Simulation summary

PET-OMat-S (machine-learned potential) run on MnFeTe2 (space group P-3m1, trigonal) finished: mean atomic volume = 19.4 A^3/atom
PBE+D3(BJ) run on NbSe2 (space group P6_3/mmc, hexagonal) finished: mean atomic volume = 20.6 A^3/atom [measured: volume = 21.44 Å³/atom (diffraction)]